Computed values

Within optB88-vdW, Mg2Cd3O5 (space group Imm2) is found to have an average electron effective mass of 0.17 m0. Within DFT (PBEsol), L12 ScPt3 (space group Pm-3m) is found to have a B0 of 229 GPa. Within DFT-LDA, Si4CSn3 (space group Pm) (remark: doubtful: it includes the strain energy of another functional's geometry) is found to have a formation energy of 0.33 eV atom⁻¹. V3CoP4O16 (space group Pm) was studied in DFT (r2SCAN), where its maximum site-projected spin moment equals 1.840 μB. Within LDA (VWN), YScAlN3 (space group P3m1) is found to have a calculated E_gap of 0.28 eV. Within DFT (PBE), SnTi2N2O (space group I4mm) is found to have a density of states N(E) averaged over approximately EF ± 0.2 eV of 0.338 states/eV per atom. In the lab, K3Au3Sb2 (R-3m) shows a volume of 29.83 Å³/atom (diffraction). Within PET-OMat-S (machine-learned potential), K3Au3Sb2 (space group R-3m) is found to have a volume of 31.8 Å³ per atom. CdHg2Zn2S5 (space group Imm2) (-0.75% biaxial strain in the (010) plane) was studied in DFT (PBE), where its calculated minimum direct band gap equals 0.551 eV. Within SevenNet-0 (machine-learned potential), ordered HgS0.5Te0.5 (space group P3m1) is found to have a formation energy of -0.13 eV atom⁻¹. Experimentally, ZrGeO4 (I41/a) has a bulk modulus of 238 GPa (high-pressure angle-dispersive powder X-ray diffraction). zirconium germanate (ZrGeO4) (space group Cmmm) was studied in PBE+U, where its B0 equals 199 GPa. TiMo (space group R-3m) (at 6 GPa) was studied in DFT (PBE), where its volume equals 15.8 Å³ per atom. Experiment gives Si0.5Ge0.5 (diamond-type random alloy, Fd-3m) a highest zone-centre phonon of 490 cm⁻¹ (film, 300 K, Raman scattering). ordered Si0.5Ge0.5 (space group I-4m2) (-1.6% biaxial strain in the (001) plane) was studied in DFT (PBEsol) (remark: without LO-TO splitting), where its top zone-centre optical mode equals 481 cm⁻¹. Within DFT (PBEsol), TiHfSi (space group P63/mmc) (+2.4% biaxial strain in the (0001) plane) (remark: doubtful) is found to have a density of states N(E) averaged over approximately EF ± 0.2 eV of 0.394 states/eV per atom. Within PET-OMAD-S (machine-learned potential), niobium digermanide (NbGe2) (space group I4/mmm) (started as MoSi2 type) (remark: without LO-TO splitting) is found to have a top zone-centre optical mode of 205 cm⁻¹. MgCoAu (space group Amm2) (at 2.5 GPa) was studied in DFT (PBEsol), where its net spin moment equals 0.48 μB/atom. Experiment gives TiO2 (I41/amd) a band gap of 3.28 eV (anatase, commercial powder, 9 m2/g). Within hybrid DFT (HSE06), anatase TiO2 (space group I41/amd) (started as C2/c) is found to have a calculated E_gap of 3.64 eV.